Sn3GeSSe7, sheet, +1% biaxial strain in its plane | PBEsol | hole mass (harmonic mean over directions): 0.346 m_e | energy relative to the unstrained cell: 1.879 meV/atom | mean in-plane stress, positive in tension: 0.828 N/m
BaPbHf2O6 (space group #123) | PBE (remark: doubtful) | hole mass (harmonic mean over directions): 1.592 m_e
silver chromium disulfide (space group #166) | PBEsol | hole mass (harmonic mean over directions): 2.234 m_e | largest spin moment on one atom: 2.779 μB; vs experiment: AgCrS2 (R3m): ordered moment = 2.66 μB (for Cr, at 1.5 K, by neutron diffraction, on a powder)
Ca2TiSiO6 (space group #225), biaxially strained by +3% in the (001) plane | PBEsol (remark: doubtful) | hole mass (harmonic mean over directions): 1.084 m_e
ordered Sn0.2Si0.8C (space group #160) | LDA | hole mass (harmonic mean over directions): 0.616 m_e
Sc2InGa2N5 (space group #166) | PBEsol | hole mass (harmonic mean over directions): 0.685 m_e
InNbO4 (space group C2/m) | SCAN | hole mass (harmonic mean over directions): 2.706 m_e
Pb3Zr2TiO9 (space group #38), (100)-plane biaxial strain: -4.5%, cell clamped out of plane | r2SCAN (remark: doubtful) | hole mass (harmonic mean over directions): 0.599 m_e
Cd6S3Se2Te (space group Cm), -1% uniaxial strain along [100] | LDA (remark: doubtful: the gap is so narrow that the bands may be inverted) | hole mass (harmonic mean over directions): 0.162 m_e
ScGaN2 (space group R-3m) | rev-vdW-DF2 | hole mass (harmonic mean over directions): 0.624 m_e | shear modulus (Hill average): 97.43 GPa | Young's modulus (Hill average): 252.2 GPa | elastic constant C11: 406.2 GPa | elastic constant C12: 125.4 GPa
H2ZnSO5 (space group P-1), -1.2% biaxial strain in the (100) plane | PBEsol+D3(BJ) (remark: doubtful: the differences between the cells may be largely numerical noise or rounding) | hole mass (harmonic mean over directions): 2.071 m_e
Lu2CH2 (space group #119) | mBJ | hole mass (harmonic mean over directions): 0.590 m_e